GFN1-xTB (tight binding) run on ordered Si₀.₅Ge₀.₅ (space group P3̄m1) finished: G_Hill = 38.50 GPa, Young's modulus (Voigt–Reuss–Hill average) = 99.21 GPa, C11 = 137.9 GPa, C12 = 55.10 GPa, C13 = 40.88 GPa, C33 = 153.7 GPa
vdW-DF2 run on Ba₂ZrPbO₆ (space group P4/mmm), +2% strain applied along the [110] axis finished: E_strain = 3.647 meV per atom, σ (uniaxial, tension positive) = 3.401 GPa
GW (G0W0@LDA) run on wurtzite lithium fluoride finished: theoretical bandgap = 12.92 eV [experimental value: LiF (Fm-3m): band gap = 13.6 eV (direct, at zone centre)]
AM05 run on Cu₂I₃ (space group R3̄c), 8 GPa finished: volume = 23.0 Å3/atom
TPSS run on ZrNiH₂ (space group Cmmm) finished: density of states within about 0.2 eV of the Fermi energy = 0.444 states/eV per atom
HSE06+D3(BJ) run on ScAsSe₂Te, 2D form (remark: doubtful) finished: valence band maximum below the vacuum level = 4.66 eV
PBE+U run on EuCo₆Sn₆ (space group P6/mmm) finished: lattice parameter along the a axis = 5.413 Å, cell parameter along the c axis = 8.649 Å
DFT (PBE) run on Hf₃AlN (space group Cmcm), +1.5% equibiaxial strain in (001) finished: density of states within about 0.2 eV of the Fermi energy = 0.486 states/eV per atom, E_strain = 6.272 meV per atom, average in-plane stress (σ_xx + σ_yy)/2 (tensile > 0) = 3.957 GPa
DFT (PBE) run on Rb2Cs2PCl (space group R-3m) finished: volume = 48.5 Å3/atom
HSE06@PBE run on Cs₂PbO₃ (space group Cmcm), +2% equibiaxial strain in (001) finished: theoretical bandgap = 2.84 eV
PBE+D3(BJ) run on VPtTe₄ (space group P2/m), -1% equibiaxial strain in (001) finished: magnetic moment = 0.27 μB per atom
PET-OMat-S (machine-learned potential) run on rhombohedral germanium(II) telluride, -1.6% equibiaxial strain in (112̄0) finished: E_strain = 2.940 meV per atom, average in-plane stress (σ_xx + σ_yy)/2 (tensile > 0) = -1.098 GPa
HSE06@PBE run on AuLaTe2 (space group R-3m) finished: theoretical bandgap = 1.37 eV
r2SCAN meta-GGA run on HfNbAlC (space group P3̄m1) finished: formation energy from the elements = -0.71 eV per atom
rSCAN run on cobalt(II) antimonate (CoSb₂O₆) (space group P4₂/mnm) finished: density of states within about 0.4 eV of the Fermi energy = 0.056 states/eV per atom, spin polarization ratio near the Fermi energy = -70.14 %, max. atomic spin moment m_s = 2.679 μB [experimental value: ordered moment = 3.3 μB (for Co, give or take 0.2, extrapolated to 0 K, by neutron diffraction)]
revPBE run on calcium zirconium trioxide (CaZrO₃) (space group P4mm) (remark: doubtful: it includes the strain energy of another functional's geometry) finished: formation energy from the elements = -3.04 eV per atom [experimental value: CaZrO3 (Pnma): formation enthalpy = -1776 kJ/mol (powder, 298.15 K, hydrofluoric acid solution calorimetry)]
DFT-LDA run on Mg2Cd2ZnHgTe6 (space group C2), +0.5% biaxial strain in the (100) plane finished: volume = 31.8 Å3/atom
DFT-LDA run on δ′-niobium(III) nitride finished: density of states within about 0.2 eV of the Fermi energy = 0.204 states/eV per atom, ⟨v_F⟩ = 4.732 10⁵ m/s
DFT (PBEsol) run on K₂BiCPO₇ (space group P2₁/m), +4.5% strain applied along the [100] axis finished: longest C bond length in the first coordination shell = 1.326 Å, average transverse strain = -1.257 %
MACE-MPA-0 (machine-learned potential) run on LaAuTi₂O₆ (space group P4/mmm) finished: compression modulus = 196 GPa
r2SCAN meta-GGA run on WTiO₄ (space group Cmmm), +3% biaxial strain in (010), no Poisson relaxation finished: density of states within about 0.2 eV of the Fermi energy = 0.689 states/eV per atom, average in-plane stress (σ_xx + σ_yy)/2 (tensile > 0) = 17.62 GPa
DFT (PBE) run on MnPdTi₂O₆ (space group R3), in the MnNiTi₂O₆ lattice finished: density of states within about 0.2 eV of the Fermi energy = 0.838 states/eV per atom, spin polarization ratio near the Fermi energy = 12.59 %, max. atomic spin moment m_s = 3.707 μB
SCAN run on ordered Sn₀.₅Ge₀.₅O₂ (space group Pnc2) (remark: doubtful) finished: m_h* (harmonic average over directions) = 2.078 m_e
GLLB-SC run on B₁₂GeC₂ (space group Cm), +2.4% strain applied along the [001] axis finished: theoretical smallest valence-to-conduction band gap at the same k-point = 3.131 eV